Computed values

- trigonal Cs4VMo3(SO4)8 (space group #147): r²SCAN+U volume per atom 16 Å³/atom
- orthorhombic Mn2PtB2 (space group #65): DFT (r2SCAN) volume per atom 11 Å³/atom
- YBi3O6 (space group R3c): DFT (r2SCAN) volume per atom 17 Å³/atom
- monoclinic K8Ba8Nb7ReS32 (space group #6): DFT (r2SCAN) (remark: the magnetic order is undecided) magnetic moment 0.0 μ_B/atom
- tetragonal Re3Si (space group #86): DFT (r2SCAN) (remark: with spin-orbit coupling) energy relative to competing phases 102 meV per atom
- orthorhombic Cs2SiP2 (space group #72), start: r²SCAN: G₀W₀@r²SCAN lowest direct r2SCAN+G0W0 bandgap 2.96 eV, direct QP gap minus fundamental QP gap (G_0W_0 from r2SCAN) 0.38 eV
- SrPdO3 (space group Pnma): DFT (r2SCAN) calculated density 6.45 g/cm³, cohesive energy of the solid 4.53 eV/atom
- tetragonal V2O5 (vanadium pentoxide) (space group #85): HSEsol ΔE_f -2.4 eV/atom; vs measured: V2O5 (Pmmn): formation enthalpy = -370.6 kcal/mol (298.15 K)
- TiGe2F8 (space group C2/c): r²SCAN+U+rVV10 bulk modulus K 21 GPa
- tetragonal Cr2GeO6(101) slab (space group #136): DFT (r2SCAN) specific surface energy 1.3 J m-2
- cubic Zr3N4 (zirconium(IV) nitride) (space group #214): hybrid DFT (HSE06) calculated minimum direct energy gap 1.17 eV; vs measured: Zr3N4 (cubic Th3P4 type, I-43d): band gap = 1.6 eV (direct; spectroscopy combined with theory, soft X-ray spectroscopy)
- TiTc2 (space group I4/mmm): DFT (r2SCAN) calculated density 9.23 g/cm³, energy relative to competing phases 18 meV per atom, cohesive energy of the solid 6.14 eV/atom, N(E_F) 0.60 per eV per atom
- monoclinic Nd(IO3)3 (neodymium iodate) (space group #14): DFT (r2SCAN) self-trapped hole level depth 1.83 eV, self-trapping energy for holes 0.54 eV
- orthorhombic TlNb3O8 (space group #63): DFT (r2SCAN) ΔE_f -2.7 eV/atom
- trigonal Ni2Zn2Ge (space group #164): DFT (r2SCAN) volume per atom 13 Å³/atom
- triclinic Bi5As11O23 (space group #1): r²SCAN+rVV10 calculated density 6.13 g/cm³, cohesive energy of the solid 4.18 eV/atom
- Th2MnIr2 (space group Immm): DFT (r2SCAN) magnetic moment 0.0 μ_B/atom
- tetragonal CaMg30CrO32 (space group #123): r²SCAN+U calculated density 3.64 g/cm³, energy relative to competing phases 35 meV per atom
- orthorhombic BeCN2(110) slab (space group #36): DFT (r2SCAN) specific surface energy 0.4 J m-2
- trigonal BaCu2SnS4 (CBTS) (space group #152): r²SCAN with spin-orbit coupling spin splitting at the bottom of the conduction band with the r2SCAN meta-GGA 0.000 meV, r²SCAN linear spin-splitting constant α_CBM 0.01 eV Å, relative weight of the Rashba component in the r2SCAN conduction-band-edge spin texture 0.00 %, valley splitting at the valence band maximum (r2SCAN) 0.000 meV
- rhombohedral MgHfO3 (magnesium hafnate) (space group #148): HSE06+D3 calculated minimum direct energy gap 6.79 eV, calculated density 7.44 g/cm³
- HfZrO2Se2 (space group P21): hybrid DFT (HSE06) calculated band gap 3.0 eV
- orthorhombic OsIr2(101) slab (space group #71): r²SCAN+rVV10 E_vac − E_F 5.6 eV
- anti-CdI2-type dititanium oxide(01-11) slab (space group #164): DFT (r2SCAN) specific surface energy 1.8 J m-2
- triclinic Ni8Nb15MoO48 (space group #1): r²SCAN+U G 76 GPa, modulus of elasticity 199 GPa
- jervisite (NaScSi2O6): hybrid DFT (HSE06) calculated band gap 7.1 eV
- SrSc7As4S4 (space group Pmmm): DFT (r2SCAN) highest zone-centre vibrational wavenumber excluding the longitudinal-optical (LO) shift 317 cm^-1
- rhombohedral AgGaAl2C(01-18) slab (space group #166): DFT (r2SCAN) E_vac − E_F 3.9 eV
- monoclinic CaSn4Te5 (space group #12): DFT (r2SCAN) magnetic moment 0.0 μ_B/atom
- Ni6Fe2O9 (space group R-3): hybrid DFT (HSE06) volume per atom 10 Å³/atom
- tetragonal La6Sc4Ga3Al2BO24 (space group #82), pH: 7: a Pourbaix diagram (r²SCAN, with tabulated energies of ions and oxides) Pourbaix decomposition energy at pH 7 and 1.23 V 0.12 eV/atom, fraction of atoms, not counting oxygen and hydrogen, that pass into solution or the gas phase at pH 7 and a potential of 1.23 V 44 %, volume ratio of oxygen-containing solid products to the parent phase at pH 7 and 1.23 V 0.6
- monoclinic Ru3O3F8 (space group #15): DFT (r2SCAN) volume per atom 14 Å³/atom